Formula	Space group	System	Method	Remark	Result	lab value
PbHfO3	R-3, #148	-	r2SCAN+rVV10	-	shear modulus of elasticity 30 GPa; tensile modulus 74 GPa	-
K2Si4O9(010) surface	P-1, #2	-	r2SCAN meta-GGA	perhaps lowered by a distortion	specific surface energy 0.55 J/m^2	-
BaSr3Ti4O12	P4/mmm, #123	-	r2SCAN+U	-	shear modulus of elasticity 119 GPa; tensile modulus 293 GPa	-
LiTlCdSe3(010) surface	Cm, #8	-	HSE06, as a correction to r2SCAN+rVV10	-	HSE06 ionisation potential (IP) 6.32 eV; E_vac − E_C (HSE06) 4.89 eV	-
Sr2TaNb4O9	P4/mmm	-	r2SCAN meta-GGA	-	volume 13.0 Å3/atom	-
La12CoNi23Rh36	P-6m2, #187	-	r2SCAN meta-GGA	-	total magnetic moment per atom 0.03 μ_B/atom	-
Ba3SrNb2O9	P6_3/mmc, #194	-	HSE06 hybrid DFT	-	computed E_g 4.96 eV	-
Sr2Zn5Ga3	P-4m2, #115	-	r2SCAN meta-GGA	-	B_0 58 GPa	-
cubic SrTiO3(110) surface	Pm-3m, #221	-	r2SCAN+rVV10	-	ionization potential 6.38 eV	SrTiO3 (cubic perovskite, Pm-3m): ionisation energy 7.5 eV ((001) face, photoelectron spectroscopy)
K2AuBi	Cmcm, #63	-	r2SCAN+rVV10	-	m*_DOS,e 0.47 mₑ; hole density-of-states effective mass 1.41 mₑ; closest approach in energy of the next band to the lowest conduction band in the vicinity of the CBM 0.16 eV; electron effective mass in the lightest direction 0.19 mₑ; largest principal value of the conduction-band effective mass tensor 0.88 mₑ; splitting between the spin-up and spin-down conduction band minima 0.00 eV	-
HgCdTeS	R3m, #160	-	the study of doping limits (r2SCAN, against HSE06's band edges)	-	n-type Fermi-level pinning position below the conduction band edge -0.45 eV; p-type Fermi level limit above E_v -0.46 eV	-
Y2Mo4O15	P2_1/c, #14	Ga_Y defect	the study of a defect (r2SCAN, against HSE06's band edges, with one trapped carrier's self-interaction removed)	-	energy of formation of the defect with the Fermi energy at the gap centre, in the growth limit that favours it 1.39 eV	-
MgZr4N5(001) surface	I4/m, #87	-	r2SCAN meta-GGA	-	r²SCAN adsorption energy of H -0.15 eV	-
Sr12Ga14O33(100) surface	I-4, #82	-	r2SCAN meta-GGA	-	r2SCAN E_ads(CH4, molecular) -0.24 eV	-
Mn5Al2Si	I4/mmm, #139	-	r2SCAN meta-GGA	-	volume 12.9 Å3/atom	-
Bi2Mg4O9	P-3c1, #165	-	DD-RSH-CAM	-	bandgap calculated with the DD-RSH-CAM functional 4.03 eV	-